{"formula": "scandium orthoaluminate", "sg": "No. 140", "xc": "DFT-PBEsol", "formation enthalpy [eV/atom]": -3.21}
{"formula": "CdGe2HfO5", "sg": "No. 156", "xc": "rVV10", "V/N [Å^3/atom]": 15.1}
{"formula": "BST 50/50", "sg": "No. 107", "case": "uniaxial strain ε = -1% along [100]", "xc": "DFT-PBEsol", "strain energy [meV atom⁻¹]": 1.153, "tension-positive uniaxial stress [GPa]": -2.832}
{"formula": "GaIn2P3", "sg": "No. 44", "case": "uniaxial strain ε = -1.6% along [001]", "xc": "HSE06@PBE", "calculated direct gap Eg,dir [eV]": 1.585}
{"formula": "Zn2As2O7", "sg": "C2/m", "case": "+1% uniaxial strain along [010]", "xc": "DFT-PBE", "V/N [Å^3/atom]": 12.5, "observed": "unstrained Zn2As2O7 (C2/c): volume = 12.13 Å³/atom (240 K, diffraction)"}
{"formula": "gadolinium orthoaluminate", "sg": "No. 167", "xc": "DFT-PBE", "maximum atom-resolved spin moment [μB]": 6.779, "observed": "GdAlO3 (Pnma): ordered moment = 6.1 μB (for Gd, below 0.83 of the Néel temperature, neutron diffraction)"}
{"formula": "Co2LaGeSi", "sg": "No. 107", "case": "-2.25% (110) biaxial strain", "xc": "DFT-PBE", "V/N [Å^3/atom]": 16.3}
{"formula": "Ta5Al2C3", "sg": "R-3m", "case": "-2% biaxial strain in the (0001) plane", "xc": "DFT-PBE", "ε⊥ (normal to the (0001) plane) [%]": 1.351}